Task: estimate the HSE result for silver vanadium trioxide (space group R3̄).
Answer: density 5.676 g/cm³, mean distance to the nearest neighbour 1.855 Å, lattice constant a 5.025 Å, lattice constant c 16.60 Å and mean distance from the Ag site to its 6 nearest neighbours 2.475 Å
In experiments on AgVO3 (orthorhombic), the density is 5200 kg/m³.

Q: What does PET-OMAD-S (machine-learned potential) give for MgCu2SiSe4 (space group I-42m)?
A: The bulk modulus is 65 GPa.

Q: What does GW (G0W0@r2SCAN) give for Ge₄SeTe₃ (space group Pmc2₁) (+1.5% biaxial strain in the (001) plane)?
A: The theoretical smallest direct gap is 0.742 eV.

Task: estimate the rev-vdW-DF2 result for TlZnI₃ (thallium zinc iodide) (space group C2/m).
Answer: volume 38 Å³/atom

Task: estimate the OFR2 result for AgSnAs (space group C2).
Answer: theoretical band gap 0.0 eV

Q: What does r²SCAN give for BeHgCuS₃ (beryllium mercury copper sulfide) (space group Imm2)?
A: The volume is 19 Å³/atom.

Task: estimate the LDA result for the Pd-Ni-Au compound Pd₉Ni₂Au (space group P4/mmm) (at 3 GPa).
Answer: density of states within about 0.4 eV of the Fermi level 1.522 states/eV per atom, spin polarisation near the Fermi level -28.14 % and largest spin moment on one atom 0.788 μB

Task: estimate the GGA-PBEsol result for CsMnNiCl6 (space group P312).
Answer: formation energy -1.1 eV/atom

Q: What does AM05 give for CoNi2Al (space group P4/mmm) (on the lattice of CoNi2Ga)?
A: The theoretical band gap is 0.0 eV.

Q: What does PET-OMat-S (machine-learned potential) give for La₂Ru₂SnSi (lanthanum ruthenium tin silicide) (space group P4mm)?
A: The shear modulus (Hill average) is 26.54 GPa, the Young's modulus (Hill average) is 69.67 GPa, the elastic constant C11 is 143.6 GPa, the elastic constant C12 is 60.06 GPa, the elastic constant C13 is 31.85 GPa and the elastic constant C33 is 70.23 GPa.

Task: estimate the HSE06+D3 result for C₁₀H₁₆O₅ (space group P1) (at 2 GPa).
Answer: volume 7 Å³/atom

Task: estimate the MACE-MPA-0 (machine-learned potential) result for ZrGa2-type Al₂Ti.
Answer: volume 16 Å³/atom
When it is measured, the volume is 16.09 Å³/atom (diffraction).

Task: estimate the PET-OMat-S (machine-learned potential) result for CdHgZn2Te4 (space group Pm) (remark: without LO-TO splitting).
Answer: highest zone-center phonon 163 cm-1

Q: What does GGA-PBEsol give for InAg₂SbSe₄ (space group Ama2)?
A: The hole mass (harmonic mean over directions) is 0.464 m_e and the energy relative to the I-4 order is -1.039 meV/atom.

Q: What does optB88-vdW give for vacancy-ordered double perovskite cesium hexaiodoplatinate(IV) (+1.5% biaxial strain in the (111) plane, other dimensions held)?
A: The energy relative to the unstrained cell is 2.627 meV/atom and the mean in-plane stress, positive in tension is 0.669 GPa.

Q: What does r²SCAN give for the Hf-Mn-Ag compound HfMn₂Ag₃ (space group P4/mmm)?
A: The formation energy is 0.1 eV/atom.

Q: What does PBEsol+D3(BJ) give for Cu₂SrGeS₄ (space group I4̄2m) (on the lattice of CaCu2GeS4)?
A: The theoretical band gap is 1.1 eV.
In the lab, unstrained Cu2SrGeS4 (trigonal) shows a band gap of 2.8 eV.

Task: estimate the PET-OMat-S (machine-learned potential) result for MgCdSn2O4 (space group Cmmm).
Answer: volume 14 Å³/atom

Task: estimate the GGA-PBEsol result for magnesium orthogermanate (space group I4̄2d).
Answer: static dielectric constant 10

Task: estimate the SevenNet-l3i5 (machine-learned potential) result for AuCs₅O₂Te (space group P4/mmm).
Answer: elastic constant C44 3.34 GPa, Poisson's ratio (Hill average) 0.342, longitudinal speed of sound in a polycrystal 2.259 km/s, transverse speed of sound in a polycrystal 1.107 km/s and elastic Debye temperature 107.8 K

Q: What does BLYP give for the Y-Cu-Al compound Y₂Cu₂Al (space group Cmmm) (remark: doubtful: it includes the strain energy of another functional's geometry)?
A: The formation energy is -0.4 eV/atom.

Task: estimate the HSE result for Zn₃CdSe₄ (zinc cadmium selenide) (space group Cm).
Answer: theoretical band gap 2.0 eV
When Zn3CdSe4 (alloy, F-43m) is measured, the band gap is 2.46 eV (film, 15 K, photoluminescence).

Q: What does GGA-PBEsol give for aluminium orthophosphate (space group P6₄22)?
A: The theoretical smallest direct gap is 5.507 eV.

Task: estimate the PBEsol+D3(BJ) result for kesterite SnHgCu₂Se₄.
Answer: shear modulus (Hill average) 16.41 GPa, Young's modulus (Hill average) 45.48 GPa, elastic constant C11 77.54 GPa, elastic constant C12 61.27 GPa, elastic constant C13 60.21 GPa and elastic constant C33 80.10 GPa